HSE06 hybrid DFT predicts that Sr4Cu6AlGa (space group Fmm2, No. 42) has a theoretical band gap E_g of 0.00 eV.
PBEsol+D3 predicts that C8H8Cl4 (space group P21/c, No. 14) has a theoretical band gap E_g of 3.92 eV.
r²SCAN-L predicts that Mg2Pb2SbPAs2 (space group P1, No. 1) (remark: doubtful: the gap is so narrow that the bands may be crossed or inverted) has a theoretical band gap E_g of 0.06 eV.
HSE06+D3 predicts that RhTeCl (space group C2/m, No. 12) (+1.2% shear deformation between [001] and [010]) has a theoretical band gap E_g of 1.74 eV. In experiments on unstrained RhTeCl (C2/m), the band gap is 0.7 eV (295 K, transmission EELS excitation onset).
PBEsol+DMFT gives Ni2AuCuIn2 (space group P3m1, No. 156) a theoretical band gap E_g of 0.00 eV.
DD-r²SCANH predicts that CuNbO3 (space group C2/m) (+4.5% uniaxial strain along [100]) has a theoretical band gap E_g of 2.52 eV. In experiments on unstrained CuNbO3 (C2/m), the band gap is 2.0 eV.
HSE06 hybrid DFT predicts that Sn2Si5C (space group I-4, No. 82) ((001) plane strained biaxially by +1.2%) has a theoretical band gap E_g of 0.72 eV.
GW (G0W0 from PBE) predicts that merenskyite (PdTe2) has a theoretical band gap E_g of 0.00 eV. In experiments on it, the band gap is 0 eV (a metal, no gap).
HSE06 hybrid DFT predicts that CaCuBi (space group P63/mmc, No. 194) (remark: doubtful: so small a gap may close between the k-points) has a theoretical band gap E_g of 0.08 eV.
GW (G0W0 from HSE06) gives Ge2S3Se (space group Cm) a theoretical band gap E_g of 3.74 eV.
HSE06 hybrid DFT gives Sr2LuO3F (space group P4/nmm, No. 129) a theoretical band gap E_g of 4.60 eV.
DFT (PBEsol) gives Pd2AgCu3 (space group I4/mmm, No. 139) (I4/mmm ordered phase, 56% dissimilar pairs) a theoretical band gap E_g of 0.00 eV.
DFT (PBEsol) predicts that Nb4CdGaC2 (space group P-6m2, No. 187) has a theoretical band gap E_g of 0.00 eV.
GW (G0W0 from r²SCAN) predicts that pyrite-type GeN2 (space group Pa-3, No. 205) (uniaxial [111] strain of -3%) has a theoretical band gap E_g of 4.24 eV.
optB86b-vdW gives Sr2CaBi2 (space group Cmc21, No. 36) ((001) plane strained biaxially by +1%) a theoretical band gap E_g of 0.16 eV.
HSE06 hybrid DFT gives Mg2SnSiN4 (space group I-4, No. 82) ((001) plane strained biaxially by -3%) a theoretical band gap E_g of 3.62 eV.
PBEsol+SOC predicts that L10 FePd (space group P4/mmm, No. 123) (uud spin arrangement) has a theoretical band gap E_g of 0.00 eV.
DFT (PBEsol) gives Y3PSb2 (space group P-3m1, No. 164) ((0001)-plane biaxial strain: +1.5%, cell clamped out of plane) a theoretical band gap E_g of 0.00 eV.
HSE06 hybrid DFT gives La2Ni4AuSi3 (space group P-4m2, No. 115) a theoretical band gap E_g of 0.00 eV.
PBEsol+DMFT gives TaCo (space group Cmcm, No. 63) a theoretical band gap E_g of 0.00 eV.
GW (G0W0 from r²SCAN) gives Sn3Br2I4 (space group P-3m1, No. 164) (under an applied pressure of 4 GPa) a theoretical band gap E_g of 2.15 eV.
optB88-vdW gives Hf2ZrNbS8 (space group P3m1, No. 156) a theoretical band gap E_g of 0.00 eV.
HSE06 hybrid DFT gives SrZnC2O6 (space group R-3) a theoretical band gap E_g of 6.05 eV.
rev-vdW-DF2 gives SiP2O6F2 (space group P-3, No. 147) ((0001) plane strained biaxially by -1.5%) a theoretical band gap E_g of 6.30 eV.